Computed values

At the r2SCAN meta-GGA level, MnP-type RhGe shows a volume of 15.1 Å³/atom. In experiments on it, the volume is 15.01 Å³/atom (diffraction). According to AM05, FePd₅Sb (P4/mmm, #123) has a density of states within about 0.4 eV of the Fermi level of 0.563 states/eV per atom and a largest spin moment on one atom of 3.342 μB. At the HSE06 hybrid DFT level, Ag at the Mo position (Ag_Mo) in TiWMo₂Si₈ (P4/mmm, #123) (1 in 8) shows a substitution energy of 4.56 eV. According to r2SCAN+SOC, Nb₃MoN₄ (P6̄m2, #187) has a density of states within about 0.4 eV of the Fermi level of 0.319 states/eV per atom. According to r2SCAN+rVV10, a neutral F interstitial in Pt3SnSeS7 (Cm) (24-atom cell, from the pure elements) has a defect formation energy of -0.67 eV. At the TM level, a neutral Sc-on-Al antisite (Sc_Al) (site 1 of 2) in Sc₂InAl₂N₅ (Imm2, #44) (50-atom cell, from the pure elements) (remark: doubtful: it includes the strain energy of another functional's geometry) shows a defect formation energy of -1.20 eV. According to r2SCAN meta-GGA, a neutral Hf-on-Mn antisite (Hf_Mn) in Hf₄MnFe₃ (P4/mmm, #123) (32-atom cell) (remark: doubtful) has a density of states within about 0.4 eV of the Fermi level of 0.479 states/eV per atom, a spin polarisation near the Fermi level of 18.54 %, a net spin moment of the cell of 1.998 μB and a largest spin moment on one atom of 0.942 μB. According to TASK, Se substituting for S (site 4 of 4) in Cd3S2Te (Cm) (1 in 12) has a calculated widest gap near the Fermi level of 1.976 eV and a calculated gap between filled and empty levels of 1.976 eV. At the HISS level, SrCaRu₄Ga₁₀ (C2/m, #12) (remark: doubtful: the cell and its end members may not have kept one structure) shows an energy of mixing from SrRu2Ga5 and CaRu2Ga5 in the Immm structure of 0.738 meV/atom. At the HSE06 hybrid DFT level, the (0 1 0) face of Ba₂BiNbO₆ (C2/m, #12) (6.0 Å film) shows an ionization energy of 6.28 eV. At the HSE06 hybrid DFT level, the (100) surface of BaLaFeO4 (I4mm) (7.5 Å film) shows an electron affinity of 2.02 eV. According to optB88-vdW, the (1 0 1) face of CaLa₄Au₅ (P4/mmm, #123) (10.8 Å film) (remark: doubtful: it includes the strain energy of another functional's geometry) has a surface energy of 1.34 J/m2. At the DFT (PBEsol) level, the (0 1 0) face of Ga₃NAsSb (Cm, #8) (5.7 Å film) shows an electron affinity of 4.54 eV. At the DFT-LDA level, the (0001) face of Au₂Ga₂Sb (P6₃/mmc, #194) (6.4 Å film) (remark: doubtful: it includes the strain energy of another functional's geometry) shows a surface energy of 0.88 J/m2. According to DFT (PBEsol), a thin film exposing the (101̄0) face of ZrAuIn (about 12 Å thick (on the ordered crystal's own axes), with Cu for the outermost Au) has a mean distance to the nearest neighbour of 2.724 Å, a height between the outermost atoms of 10.59 Å and a distance from a replaced site to the nearest atom of the rest of the film of 2.606 Å. According to vdW-DF3-opt2, the (110) surface of Pd5Cu4 (I4/mmm) (22.7 Å film) has a density of states within about 0.2 eV of the Fermi level of 0.823 states/eV per atom.